DFT results

HSEsol run on Ta6W5Mo (Immm), neutral Ta vacancy (next to 2 Mo and 6 W), 24-atom cell finished: electronic density of states near the Fermi level (within about 0.4 eV) = 0.694 states/eV per atom
rev-vdW-DF2 run on MnBr2 (P63mc, #186), free-standing 2D crystal, 1-layer finished: average nearest-neighbor distance = 2.683 Å, height difference Δz between the highest and lowest atoms = 3.039 Å, lattice parameter a = 3.830 Å
HISS run on La6SiGe2Se3 (C2/m), neutral Si-on-Ge antisite, 36-atom cell finished: calculated energy separation between the highest filled and lowest empty states = 0.000 eV
r2SCAN run on Ti5TaCo4 (P4/mmm, #123) finished: mean atomic volume = 14.2 Å^3/atom
PBEsol run on Ti2Ni2AlBi (I-42d, #122) finished: compression modulus = 129 GPa
rev-vdW-DF2 run on Hf2Ta2C3 (0 0 1) (C2/m, #12), 5.3-Å-thick slab (remark: doubtful: it includes the strain energy of another functional's geometry) finished: surface energy per unit area = 2.90 J m⁻²
OFR2 run on Rh2Al5 (P63/mmc) finished: electronic density of states near the Fermi level (within about 0.4 eV) = 0.171 states/eV per atom
HSE06 run on Heusler Co2FeSi, lithium on the cobalt site (LiCo), 1-in-16 replacement finished: electronic density of states near the Fermi level (within about 0.4 eV) = 0.132 states/eV per atom, spin polarisation near the Fermi level = 75.56 %, cell spin magnetic moment = 46 Bohr magnetons, highest spin moment of any atom = 3.315 Bohr magnetons
PBEsol run on In5AlN5As (P1, #1), zinc on the indium site (ZnIn) (site 3 of 5), 1-in-10 replacement finished: electronic density of states near the Fermi level (within about 0.4 eV) = 0.055 states/eV per atom
RS-DDH run on BaN3Br (P21/m, #11) finished: optical absorption threshold at 10 per micron = 6.678 eV, optical reflectivity at a wavelength of 589 nm = 8.836 %, refractive index at 589 nm = 1.846, k at 589 nm = 0.000, refractive index at 193 nm = 2.560, k at 193 nm = 0.018
PBEsol run on MgHg2S3 (Cmc21, #36) finished: mean atomic volume = 24.4 Å^3/atom
HSE06 run on Cu2ZnGeS2Te2 (C2, #5), selenium on the sulfur site (SeS), 1-in-8 replacement finished: calculated maximum bandgap in the neighbourhood of the Fermi energy = 0.990 eV, calculated energy separation between the highest filled and lowest empty states = 0.990 eV
r2SCAN run on CdHgSTe (Pm, #6), neutral antisite tellurium on the sulfur sublattice (TeS) (next to 2 Cd and 2 Hg), 24-atom supercell, elemental reference states finished: E_f = 0.35 eV
r2SCAN+D3(BJ) run on MgZr3N4 (1 0 0) (I4/mmm, #139), 11.3-Å-thick slab finished: electronic density of states near the Fermi level (within about 0.2 eV) = 0.256 states/eV per atom
vdW-DF2 run on Rb2Co2NiS4 (Fmmm), neutral Co vacancy, 36-atom cell finished: cell spin magnetic moment = 9.004 Bohr magnetons, highest spin moment of any atom = 1.125 Bohr magnetons
PBEsol run on RaCoTeO6 (P312, #149), neutral radium interstitial (Ra_i), simulation box of 27 atoms finished: electronic density of states near the Fermi level (within about 0.4 eV) = 0.446 states/eV per atom, spin polarisation near the Fermi level = -35.21 %, cell spin magnetic moment = 1.004 Bohr magnetons, highest spin moment of any atom = 0.260 Bohr magnetons
HSE06 run on LaLuO3 (11-20) (P63/mmc, #194), 7.6-Å-thick slab finished: calculated bandgap = 3.95 eV; vs experiment: LaLuO3 (Pnma): optical gap = 5.6 eV (at an unstated temperature, on a single crystal)
PET-OMat-S (machine-learned potential) run on Y3PdAl3Si2 (10-10) (P-62m, #189), 11.8-Å-thick slab finished: surface energy per unit area = 1.17 J m⁻²
LDA run on SrRhGa (P4/nmm, #129) finished: electronic density of states near the Fermi level (within about 0.2 eV) = 0.299 states/eV per atom
HSE06 run on Cd3Se2Te (Fdd2, #43), neutral vacancy on the tellurium sublattice (VTe), simulation box of 24 atoms finished: calculated maximum bandgap in the neighbourhood of the Fermi energy = 1.603 eV, calculated energy separation between the highest filled and lowest empty states = 1.603 eV
HSE06 run on Tl4Cr2F2I3Cl3 (C2) finished: calculated bandgap = 2.15 eV
PBEsol run on Sr6PdNi (P-31c, #163), neutral vacancy on the strontium sublattice (VSr), 32-atom supercell, elemental reference states finished: E_f = 1.93 eV
r2SCAN run on Cr2Co3Ir3 (Fmmm, #69) (remark: doubtful) finished: ΔHf = -0.09 eV/atom
r2SCAN run on L12 Fe3Ge finished: electronic density of states near the Fermi level (within about 0.4 eV) = 0.462 states/eV per atom, spin polarisation near the Fermi level = -3.45 %, highest spin moment of any atom = 2.728 Bohr magnetons; vs experiment: ordered moment = 2.2 μB (for Fe, by magnetisation measurements)